Calculated properties

cadmium(II) telluride / r2SCAN+rVV10 / atomic volume 34.6 A^3/atom [measured: volume = 34.01 Å³/atom (diffraction)]
Ga1 Pt2 V1 in I4/mmm / DFT (r2SCAN) / heat of formation -0.66 eV/atom
Au3 P3 Ru1 in P1 / r2SCAN+rVV10 / mass per unit volume 11.37 g/cm^3 / energy relative to the most stable decomposition products 80 meV per atom / cohesive energy of the solid 4.38 eV/atom / density of states at the Fermi level 0.21 per eV per atom
As1 Na1 Zn1 in P4/nmm / DFT (r2SCAN) / mass per unit volume 4.48 g/cm^3 / energy relative to the most stable decomposition products -94 meV per atom / cohesive energy of the solid 2.35 eV/atom
C1 Cu2 Sc1 W1 in I4/mmm / DFT (r2SCAN) / magnetization M 0.00 Bohr magnetons per atom
Mn1 Si2 W4 in Immm / DFT (r2SCAN) / magnetization M 0.00 Bohr magnetons per atom
beryllium diboride in F-43m / DFT (r2SCAN) / magnetization M 0.00 Bohr magnetons per atom
Mg3 N1 Te2 in P4/nmm / r2SCAN+rVV10 / atomic volume 21.6 A^3/atom
Cr1 Pt1 (11-1) in C2/m / DFT (r2SCAN) / work function Φ 4.74 eV
ScTh3P2O3N in P21/m / DFT (r2SCAN) / magnetization M 0.00 Bohr magnetons per atom
H1 Li3 O5 W1 in P-1 / DFT (r2SCAN) / heat of formation -2.18 eV/atom
Be1 H7 K1 Os1 in P2_1 / DFT (r2SCAN) / mass per unit volume 3.60 g/cm^3 / energy relative to the most stable decomposition products -65 meV per atom / cohesive energy of the solid 3.16 eV/atom
Ca3 La1 N6 Ni1 Ti2 in I4mm / DFT (r2SCAN) (remark: the magnetic order is undecided) / magnetization M 0.08 Bohr magnetons per atom
aluminium orthophosphate in Imma / DFT (r2SCAN) / mass per unit volume 3.75 g/cm^3 / energy relative to the most stable decomposition products 225 meV per atom / cohesive energy of the solid 5.69 eV/atom [measured: AlPO4 (P3121): density = 2.57 g/cm³ (printed as specific gravity)]
Cr5 La5 O14 in C2/c / hybrid DFT (HSE06) / calculated bandgap energy 2.74 eV
Ga1 Mo1 N4 Zn2 (101) in Pmn2_1 / DFT (r2SCAN) / γ_surf 0.86 J/m2
Mg1 O10 V4 in P-1 / r2SCAN+U / heat of formation -2.50 eV/atom
SrTi3O4 in P21/m / r2SCAN+U / heat of formation -2.75 eV/atom
CsBiMoSe5 in Pmna / DFT (r2SCAN) / mass per unit volume 3.93 g/cm^3 / energy relative to the most stable decomposition products 139 meV per atom / cohesive energy of the solid 3.27 eV/atom
Ge1 Li8 Mn3 O9 in P31m / r2SCAN+U / max. atomic moment 3.89 Bohr magnetons / magnetisation μ_0M 0.00 T / energetic preference for ferromagnetism over the lowest-lying alternative ordering -165 meV per magnetic atom
Ga2 Hg5 S8 in I-4m2 / r2SCAN+rVV10 / calculated bandgap energy 0.87 eV
strontium silicofluoride in R-3m / G0W0 from r2SCAN, before the exciton / calculated G0W0 band gap without excitonic effects 12.84 eV
Bi2FeO5 in Pmc21 / r2SCAN+U / shear modulus 43 GPa / Young's modulus of elasticity 105 GPa
Ca1 Co1 O5 Te1 in C2/c / r2SCAN+U / max. atomic moment 2.47 Bohr magnetons / magnetisation μ_0M 0.00 T / energetic preference for ferromagnetism over the lowest-lying alternative ordering -8 meV per magnetic atom